Simulation summary

compound; symmetry; case; functional; remark; result; experiment
wurtzite-kesterite silver zinc tin sulfide; -; +0.75% (001) biaxial strain; DFT-HSE06; -; lowest zone-center optical phonon frequency (negative if imaginary) 37.88 1/cm; -
NbCo2; Immm; -; DFT (LDA); -; net magnetization 0.39 μB/atom; -
Bi2Si2O7; C2/m; 12 GPa; DFT-PBEsol; without LO-TO splitting; highest optical phonon frequency at Γ 985 1/cm; -
monoclinic aluminum niobate; -; +1% (001) biaxial strain; PET-MAD-S 1.6+D3(BJ) (machine-learned potential); -; "strain energy 2.797 meV/atom; mean in-plane normal stress in the tension-positive convention 3.769 GPa"; -
HfSeH2; R-3m; -3% biaxial strain in the (0001) plane; vdW-DF3-opt1; -; atomic volume 12.0 A^3/atom; -
WAl; Cmcm; -; DFT-HSE06; -; formation energy from the elements 0.10 eV per atom; -
Ca3PIBr2; P4/mmm; -; DFT-r2SCAN; -; "theoretical density 3.404 g/cm3; average nearest-neighbour interatomic distance 2.931 Å; lattice parameter along the a axis 6.054 Å; cell length c 5.830 Å; average of the 6 shortest interatomic distances from the P site 2.990 Å"; -
tellurium trioxide; R-3c; ε = +1.6% along [0001], all other strain components zero; DFT-HSE06; -; calculated band-gap energy 2.71 eV; unstrained TeO3 (VF3-type rhombohedral (phase I, beta-TeO3), R-3c): band gap 3.25 eV (powder)
thortveitite-type indium disilicate; -; ε = +2% along [001], all other strain components zero; DFT-PBEsol; without LO-TO splitting; highest optical phonon frequency at Γ 1103 1/cm; unstrained In2Si2O7 (C2/m): highest zone-centre phonon 1175 cm⁻¹ (infrared spectroscopy)
rubidium silicide; P-62m; -; DFT (LDA); -; calculated smallest direct gap 1.074 eV; -
Ga2B2As2PSb; P2; -; DFT-HSE06; -; calculated band-gap energy 0.50 eV; -
MgMoNi2C; P4/mmm; -; PET-OMat-S (machine-learned potential); -; formation energy from the elements 0.04 eV per atom; -